In2SeS (R3m), sheet, 2 layers; PBE+D3(BJ); cleavage energy 0.31 J/m2
B2O3 (R-3c, #167), ultrathin sheet, 2 layers; r2SCAN; computed smallest direct gap 6.340 eV
Ti, (11-20) slab, about 9 Å thick; rSCAN; computed band gap 0.00 eV
zinc-blende SiGe (F-43m), neutral Ge interstitial, 32-atom cell, Si-rich; LDA (remark: doubtful: it includes the strain energy of another functional's geometry); formation energy 3.33 eV
Ag5SbS4 (Cmc2_1, #36); SevenNet-0 (machine-learned potential); formation energy -0.11 eV/atom
wurtzite CdTe, (11-20) slab, 4.7 Å film; PBEsol+D3(BJ); electron affinity 3.07 eV [observed: CdTe (F-43m): electron affinity = 4.28 eV (p-type)]
La2Ni2I (P-6m2, #187), (11-20) slab, 8.1 Å film; LDA; density of states within about 0.2 eV of the Fermi level 1.099 states/eV per atom
Si4Ge3C (P-43m, #215), Al atom occupying a Si lattice site (Al_Si), 6.25% Al; PBE; lattice constant a 5.307 Å; mean distance from the doped site to its nearest neighbour 2.083 Å; change in volume per atom 0.447 %
In2Ga3PAs4 (R3m), (11-20) surface, 8.2 Å film; HSE06+D3(BJ); electron affinity 3.64 eV
Ru4Ge3Si (R3), Al substituting for Si, 1 in 4; r2SCAN; substitution energy -0.12 eV
fluorite-type AuGa2, (111) slab, 7.2 Å film; PBE+D3(BJ); work function 4.10 eV
WSSe (Pm, #6); PBE; computed band gap 0.81 eV [observed: WSSe (P3m1): optical gap = 1.9 eV (film, 1 layer, 0 K, photoluminescence)]
Pt3Te2 (I4/mmm), sheet, 1 layer; PET-OMat-S (machine-learned potential) (remark: doubtful: it includes the strain energy of another functional's geometry); formation energy -0.11 eV/atom
GaAlAsSb (P3m1, #156), (11-20) slab, 6.2 Å film; LAK; ionization potential 5.18 eV
tetragonal scheelite BiVO4, (001) slab, 5.8 Å film; PBEsol; ionization potential 7.27 eV
Hf2CSn MAX phase (P63/mmc), Ga substituting for Sn, 1 in 8; PBEsol; density of states within about 0.4 eV of the Fermi level 0.330 states/eV per atom
Ge3Si3N8 (P31c, #159), Sb atom occupying a Ge lattice site (Sb_Ge), 1 in 6; SevenNet-l3i5 (machine-learned potential); substitution energy 2.60 eV
ZrNb3 (Cmmm, #65), (010) slab, 4.8 Å film; PBEsol; mean distance to the nearest neighbour 2.738 Å; distance between the film's outermost nuclei 2.414 Å; shortest distance between two atoms 2.648 Å
Si, (001) slab, about 10 Å thick, with Ge for the outermost Si; PBEsol; work function 4.15 eV
Cd3Se2Te (P3m1); HSE06; computed widest gap near the Fermi level 0.930 eV; computed gap between filled and empty levels 0.930 eV
Mg3HgO4 (Cmmm), neutral Hg-on-Mg antisite (site 1 of 2), 32-atom cell, from the pure elements; PBE+D3(BJ) (remark: doubtful: it includes the strain energy of another functional's geometry); formation energy 4.30 eV
HfZrSe2Te2, ultrathin sheet; r2SCAN; ionization potential 5.07 eV
GeSi3 (Pmn2_1, #31), neutral Si interstitial (Si_i), under +1.5% of biaxial strain in the (001) plane, 32-atom cell, Si-rich; LAK (remark: doubtful: it includes the strain energy of another functional's geometry); formation energy 4.98 eV
CoCrFeO4 (Imma, #74); rigid-ion Morse (force field) (remark: not the ground state); energy of mixing from CoFe2O4 and CoCr2O4 in the Fd-3m structure 0.651 meV/atom
TaNO (C2/m), (100) surface, 12.4 Å film; RPBE; ionization potential 6.78 eV
NbWMo2 (Cmm2, #35), neutral Mo vacancy (V_Mo) (8-fold site), 36-atom cell, from the pure elements; r2SCAN (remark: doubtful: it includes the strain energy of another functional's geometry); formation energy 3.89 eV
Al3As2P (Cc, #9); GFN1-xTB (tight binding); volume 21.5 Å³/atom
4H hexagonal Ag, (0001) slab, 7.3 Å film; SCC-DFTB (tight binding); surface energy 1.08 J/m2 [observed: Ag (Fm-3m): mean surface energy = 1.14 J/m² (crystal-vapour)]
KCaCO3F (P-6m2, #187), (11-20) slab, 10.3 Å film; r2SCAN+D3(BJ)-ATM; ionization potential 6.02 eV
Al4P3As (Amm2, #38), Mg atom occupying an Al lattice site (Mg_Al) (next to 4 P), under -1.2% of biaxial strain in the (001) plane, 1 in 16; LDA; lattice constant a 3.838 Å; lattice constant b 7.675 Å; lattice constant c 11.24 Å; mean distance from the doped site to its 4 nearest neighbours 2.485 Å; change in volume per atom 1.107 %
MgCd2PAs (P3m1), (11-20) surface, 6.3 Å film; LDA (remark: doubtful: it includes the strain energy of another functional's geometry); surface energy 0.81 J/m2
Bi3SbTe6 (Cm), neutral Bi vacancy (site 1 of 3), 30-atom cell, from the pure elements; optB88-vdW (remark: doubtful: it includes the strain energy of another functional's geometry); formation energy 2.41 eV